formula, space group, method, remark, result, expt.
scandium platinum silicide Sc3PtSi3, C2/m, DFT-r2SCAN, -, interband part of Im ε(ω) at a photon energy of 3 eV 13; interband part of Im ε(ω) at a photon energy of 5 eV 11, -
Ba5Al2Si7, C2/m, DFT-r2SCAN, -, number of 5p electrons per barium atom in filled states 6.0; normalized first moment of the occupied Ba 5p projected density of states about E_F -13.90 eV; number of 3p electrons per aluminum atom in filled states 2.4; normalized first moment of the occupied Al 3p projected density of states about E_F -3.57 eV; number of 3p electrons per silicon atom in filled states 3.3; normalized first moment of the occupied Si 3p projected density of states about E_F -2.78 eV, -
Ge3As2Te6, R-3m, r²SCAN+rVV10, -, ΔE(VB1–VB2) 0.28 eV, -
rhombohedral Sb2Se3, -, r²SCAN+rVV10, -, electric field gradient V_zz at Sb -0.90 ×10²¹ V/m²; asymmetry parameter of the electric field gradient at Sb 0.00; Sb quadrupolar coupling magnitude 11.8 MHz; highest Sb NQR frequency 3.54 MHz, -
barium calcium gallium oxide Ba2CaGa2O6, I4/mmm, DFT-r2SCAN, -, ⟨V_Bader⟩(Ba) 22.3 Å³; ⟨V_Bader⟩(Ca) 11.3 Å³; ⟨V_Bader⟩(Ga) 8.3 Å³; ⟨V_Bader⟩(O) 13.7 Å³, -
La2Ni4AsP3, P-4m2, DFT-HSE06, -, calculated E_gap 0.0 eV, -
rubidium potassium bismuth oxide Rb3KBi2O5, Cm, r²SCAN shifted to the HSE06 gap, -, direct optical absorption onset E_onset at 1 μm⁻¹ 4.17 eV; calculated absorption edge offset above E_g 0.12 eV; direct optical absorption onset E_onset at 10 μm⁻¹ 4.30 eV; 589 nm absorption coefficient due to k-conserving transitions 0.00 per μm; ideal solar conversion efficiency of a 0.5 micron thick PV cell without phonon-assisted absorption 0.0 %, -
CsPa(AsO4)2, P-3m1, r²SCAN shifted to the HSE06 gap, -, refractive index for 589 nm light polarised normal to the c axis 1.66; real part of the refractive index for E ∥ c at 589 nm 1.71, -
C7H12N4O3S, P2_1, r²SCAN+rVV10, -, electron density-of-states effective mass 2.9 m₀; conduction band effective density of states N_c at 300 K 1.2e+20 per cm³; energy separation between the two lowest conduction bands 0.34 eV; hole effective mass m_h* 10 m₀; hole DOS mass m_dh 6.5 m₀; effective density of states for holes at T = 300 K 4.1e+20 per cm³, -
AgRhS2, P63/mmc, r²SCAN shifted to the HSE06 gap, -, long-wavelength index of refraction 3.22; ion-clamped dielectric constant 10.3; RI at 589 nm 4.14; optical birefringence (λ → ∞) 0.040; Δn(589 nm) 0.791; direct optical absorption onset E_onset at 1 μm⁻¹ 1.99 eV, -
NaY(NH2)4, Cc, r²SCAN shifted to the HSE06 gap, -, "RI at 589 nm (6° from the c axis) 1.67; refractive index (589 nm, nearly ⊥ bc plane) 1.71; refractive index at 589 nm for light polarized along b 1.71", -
barium bismuth phosphide Ba3BiP, P2_1/c, r²SCAN+rVV10, -, number of 5p electrons per barium atom in filled states 6.0; mean energy of the filled barium 5p states measured from the valence band edge -13.40 eV; number of 6s electrons per bismuth atom in filled states 1.8; mean energy of the filled bismuth 6s states measured from the valence band edge -9.44 eV; number of 6p electrons per bismuth atom in filled states 4.9; mean energy of the filled bismuth 6p states measured from the valence band edge -0.94 eV, -
MgAs2O6, P-31m, DFT-r2SCAN, -, conduction-band effective mass 0.40 m₀, -
La3SiN4F, Pnma, DFT-r2SCAN, -, "hole effective mass along the b axis 0.89 m₀; hole effective mass along the c axis 2.7 m₀; m*_h,a 4.5 m₀", -
sodium neptunium plutonium sulfide Na4Np3PuS8, R-3m, DFT-r2SCAN, -, electron density-of-states effective mass 7.6 m₀; conduction band effective density of states N_c at 300 K 5.2e+20 per cm³; energy offset of the next same-spin conduction band 0.01 eV; energy distance to the bottom of the conduction band of opposite spin 0.80 eV; hole effective mass m_h* 1.5 m₀; hole DOS mass m_dh 2.0 m₀, -
intermetallic WRu5Ga4, P4/mmm, DFT-r2SCAN, -, unscreened Drude ħω_p 5.50 eV; lowest unscreened intraband plasma energy over electric-field directions 3.14 eV; lowest plasmon excitation energy 22.16 eV; percentage of solar radiation absorbed by an opaque slab 43 %; visible light transmittance of a 10 nm film 24 %; width of the photon-energy range with hyperbolic dispersion 0.00 eV, -
intermetallic V2FePt, P4/mmm, DFT-r2SCAN, "metallic, and in good metals electrons carry most of the heat", "B/G 2.29; longitudinal speed of sound 5.51 km s⁻¹; S-wave velocity V_S 2.90 km s⁻¹; Debye sound velocity v_D 3.24 km s⁻¹; Debye temperature θ_D 410 K; κ_L,min 1.1 W/m-K", -
cesium yttrium iron sulfide CsYFeS3, P2_1/m, r²SCAN+rVV10, -, magnetization M 0.0 μB per atom, -
MgRhF6, P312, DFT-r2SCAN, -, electric field gradient V_zz at F 17.4 ×10²¹ V/m²; asymmetry parameter of the electric field gradient at F 0.16, -
SmTl, P4/mmm, DFT-r2SCAN, 4f levels left out, calculated band gap in the presence of spin-orbit coupling 0.00 eV, -
niobium nickel germanide NbNi9Ge2, P4/mmm, DFT-r2SCAN, -, interband part of Im ε(ω) at a photon energy of 0.5 eV 32; interband part of Im ε(ω) at a photon energy of 0.75 eV 62; interband part of Im ε(ω) at a photon energy of 1 eV 57; interband part of Im ε(ω) at a photon energy of 1.25 eV 62; interband part of Im ε(ω) at a photon energy of 1.5 eV 54; interband part of Im ε(ω) at a photon energy of 2 eV 27, -
francium potassium thallium chloride FrKTl2Cl8, I-4, r²SCAN+rVV10 shifted to the HSE06 gap, -, refractive index for 589 nm light polarised normal to the c axis 1.81; real part of the refractive index for E ∥ c at 589 nm 1.79, -
rubidium uranium vanadium sulfide Rb3U3VS8, R-3m, r²SCAN+rVV10, -, "Drude plasma frequency 1.27 eV; v_F,rms 2.68 ×10⁵ m/s; bulk resistivity × electron mean free path 83.0 ×10⁻¹⁶ Ω m²; minimum unscreened plasma frequency 0.01 eV; ħω_p (max) 1.56 eV; ρ_0λ along the best axis 55.3 ×10⁻¹⁶ Ω m²", -
Ba3P4O13, P1, DFT-r2SCAN, -, single-crystal elastic constant C45 -4.6 GPa; single-crystal elastic constant C46 2.3 GPa; single-crystal elastic constant C56 5.7 GPa, -
intermetallic Sn5Bi, P6/mmm, DFT-r2SCAN, "metallic, and in good metals electrons carry most of the heat", "B/G 1.91; longitudinal speed of sound 3.38 km s⁻¹; S-wave velocity V_S 1.88 km s⁻¹; Debye sound velocity v_D 2.09 km s⁻¹; Debye temperature θ_D 203 K; κ_L,min 0.42 W/m-K", -
intermetallic WMo4Cr, P4/mmm, DFT-r2SCAN, -, modulus of the Cr atomic spin moment with SO coupling 0.92 μ_B; total m_s (with SOC) 0.39 μB per formula unit, -
intermetallic Ba6IrPt2Au, R3, DFT-r2SCAN, -, nearest-neighbour Ba–Ir distance 3.06 Å; nearest-neighbour Ba–Pt distance 3.16 Å; nearest-neighbour Ba–Au distance 3.33 Å, -
SrMg2In2, P4/nmm, DFT-r2SCAN, -, real part of the dielectric function at 633 nm -5.0; ε_2 at 633 nm 16, -
strontium chromium cobalt phosphide SrCrCoP2, I-4m2, DFT-r2SCAN, -, volume per atom 18 Å^3/atom, -
Ruddlesden-Popper Sr2MnO4, -, r²SCAN+U, -, volume per atom 13 Å^3/atom, volume 12.80 Å³/atom (diffraction)
cesium lead ruthenium bromide CsPbRuBr6, C2, r²SCAN+rVV10, -, electric field gradient V_zz at Pb 11.1 ×10²¹ V/m²; asymmetry parameter of the electric field gradient at Pb 0.38; electric field gradient V_zz at Ru -18.5 ×10²¹ V/m²; asymmetry parameter of the electric field gradient at Ru 0.11; Ru quadrupolar coupling magnitude 206 MHz; highest Ru NQR frequency 61.6 MHz, -
barium palladium tin oxide Ba3PdSn2O9, P-3m1, DFT-r2SCAN, -, ΔE_hull 57 meV per atom; crystal binding energy relative to isolated atoms 4.96 eV/atom; volumetric mass density 7.24 g/cm3; heat of formation with spin-orbit effects included -2.138 eV/atom, -